When Ni2ZrSb (P63/mmc) is calculated with r2SCAN meta-GGA, the magnetic moment per atom is 0.0 μB/atom.
We ran r2SCAN meta-GGA on LuMoO4(OH) (C2/c, No. 15) and found that its volume is 17 Å³ per atom.
We ran r2SCAN meta-GGA on Gd5NiPb3 (P63/mcm, No. 193) and found that its density ρ is 9.75 g/cm3, its energy above the convex hull of competing phases is 25 meV atom⁻¹, its energy of cohesion is 4.31 eV/atom and its electronic DOS g(EF) is 0.44 per eV per atom.
When hafnium oxysulfide (P213, No. 198) is calculated with GGA-PBE, the volume is 16 Å³ per atom.
We ran GGA-PBE on HfV2 (P63/mmc, No. 194) and found that its volume is 16 Å³ per atom. In the lab, HfV2 (Fd-3m) shows a volume of 16.80 Å³/atom (diffraction).
When LiSr2AlGe2 (Imm2, No. 44) is calculated with r2SCAN meta-GGA, the enthalpy of formation is -0.6 eV/atom.
We ran r2SCAN meta-GGA on Li2CeBeO4 (I-42m, No. 121) and found that its enthalpy of formation is -2.8 eV/atom.
We ran r2SCAN+rVV10 on NbMnSb2 (P-3m1, No. 164) and found that its magnetic moment per atom is 1.0 μB/atom.
We ran r2SCAN meta-GGA on BaMnBiAs (I4/mmm, No. 139) and found that its maximum local moment m_max is 4.10 μB, its saturation magnetisation μ_0M_s is 0.00 T, its magnitude of the spin polarisation of the Fermi-level density of states is 0.0 % and its lowest energy among non-FM spin configurations, referenced to FM is -329 meV per magnetic atom.
When CsLa2CuSe6 (C2/c, No. 15) (compare: mixture) is calculated with RPBE, the RPBE equilibrium volume is 32.68 Å³ per atom and the formation energy computed using the RPBE functional is -1.254 eV/atom.
When Te2S (C2) is calculated with r2SCAN+rVV10, the energy above the convex hull of competing phases is 19 meV atom⁻¹.
We ran GGA-PBE on chromium sesquisulfide (Pbcn, No. 60) and found that its maximum local moment m_max is 2.70 μB, its saturation magnetisation μ_0M_s is 0.85 T and its lowest energy among non-FM spin configurations, referenced to FM is 2 meV per magnetic atom. Measurements on Cr2S3 (β, R-3) find an ordered moment of 1.82 μB (for Cr, 4.2 K, Cr III site).